DFT results

CuAgZnSiS2Te2 (No. 5)
functional: N12
enthalpy of formation: -0.24 eV/atom

CoPt2Ni2Si4, (11-20)-oriented film, thickness ≈ 8 Å, Ru substituted for the outermost Co
functional: GGA-PBEsol
calculated band-gap energy: 0.00 eV

Zr4NiC3 (No. 194), Cl substitutional on C (Cl(C)) (site 1 of 2), substituted fraction x = 1/18
functional: HSE
energy of substitution: 0.45 eV

NiAs-type AlAs (No. 194), Fe substitutional on Al (Fe(Al)), substituted fraction x = 1/18
functional: rMS-RPBEl
electronic DOS in a window of about ±0.4 eV centered on the Fermi energy: 0.237 states/eV per atom
electron spin polarization in an energy window around EF: -3.61 %
M_tot per cell: 2.687 μ_B
maximum local spin moment: 2.693 μ_B

ReO2F3 (No. 14), Cl substitutional on O (Cl(O)) (site 2 of 2), substituted fraction x = 1/16
functional: PBEsol0
remark: doubtful
calculated max. energy gap near EF: 3.342 eV

Ca2CdAs2 (Cmc21), (110) surface, 12.4 Å film
functional: HSE
calculated band-gap energy: 1.23 eV
lab value: bulk Ca2CdAs2 (Cmc21): band gap 1.0 eV (UV/vis absorption)

Nb6Mo5Co (Immm), (001) surface, 20.2 Å film
functional: r²SCAN
surface formation energy: 2.87 J m⁻²

Ba10Bi4O3 (No. 139), Si substitutional on Bi (Si(Bi)) (9-fold site), substituted fraction x = 1/8
functional: r²SCAN
electronic DOS in a window of about ±0.4 eV centered on the Fermi energy: 0.432 states/eV per atom

CaZnGe (P-62m), (10-10) surface, 17.9 Å film
functional: r²SCAN+SOC
electronic DOS in a window of about ±0.2 eV centered on the Fermi energy: 0.172 states/eV per atom

AgCl (110) (No. 136), 12.5 Å thick film
functional: HISS
remark: doubtful: it includes the strain energy of another functional's geometry
surface formation energy: 0.18 J m⁻²

YScPd2Ga2 (11-20) (No. 164), 4.4 Å thick film
functional: vdW-DF3-opt1
remark: doubtful: it includes the strain energy of another functional's geometry
surface formation energy: 1.59 J m⁻²

RbKZnGe (No. 38), neutral missing Zn atom (v(Zn)), 32-atom simulation cell
functional: HSE
maximum local spin moment: 0.000 μ_B

Hf2Ta3 (No. 12)
functional: OFR2
remark: doubtful: it includes the strain energy of another functional's geometry
enthalpy of formation: 0.11 eV/atom

Ag3Cu (No. 129), Au substitutional on Ag (Au(Ag)) (site 3 of 3), substituted fraction x = 1/24
functional: r²SCAN+SOC
remark: doubtful: it includes the strain energy of another functional's geometry
energy of substitution: -0.35 eV

Pd2Ge (No. 157), As substitutional on Pd (As(Pd)) (11-fold site), substituted fraction x = 1/18
functional: r²SCAN
lattice parameter along the a axis: 6.770 angstrom
unit-cell edge length c: 3.468 angstrom
mean distance between the dopant and its 11 nearest neighbours: 2.855 angstrom
relative change in volume per atom: 1.572 %

MgRh4In3 (No. 139), neutral antisite In on the Mg sublattice (In(Mg)), 32-atom host supercell, chemical potentials taken from the elemental phases
functional: MACE-MPA-0 (machine-learned potential)
defect formation energy: 0.43 eV

InAu2Bi (No. 59), Pb substitutional on In (Pb(In)), substituted fraction x = 1/8
functional: r²SCAN
electronic DOS in a window of about ±0.4 eV centered on the Fermi energy: 0.376 states/eV per atom

V5Cr4Zn (101) (No. 123), 5.7 Å thick film
functional: HSE
calculated band-gap energy: 0.00 eV

Ta4MoSe10 (No. 8), Bi substitutional on Ta (Bi(Ta)) (site 3 of 4), substituted fraction x = 1/12
functional: rVV10
electronic DOS in a window of about ±0.4 eV centered on the Fermi energy: 0.529 states/eV per atom

InAl5N3P3 (No. 156), Ge substitutional on P (Ge(P)) (next to 3 Al and 1 In), substituted fraction x = 1/12
functional: r²SCAN-L
remark: doubtful: it includes the strain energy of another functional's geometry
energy of substitution: 1.87 eV

BiIn3Te6, neutral missing In atom (v(In)) (5-fold site) in a sheet, 40-atom host supercell, chemical potentials taken from the elemental phases
functional: GGA-PBEsol
remark: doubtful: the cells may differ in a second way, such as a distortion that only some of them made, so their differences needn't come from the stated change
defect formation energy: 1.16 eV

Ag2SnSi3As6 (No. 1)
functional: GGA-PBEsol
transverse elastic wave velocity in the polycrystal: 2.263 km/s
θD from the mean sound velocity: 264.5 K

Sc2Pt3Sn (10-10) (No. 164), 11.9 Å thick film
functional: HSE
electronic DOS in a window of about ±0.2 eV centered on the Fermi energy: 0.355 states/eV per atom

AgSn2Se3 (010) (No. 71), 11.4 Å thick film
functional: r²SCAN-L
workfunction: 4.28 eV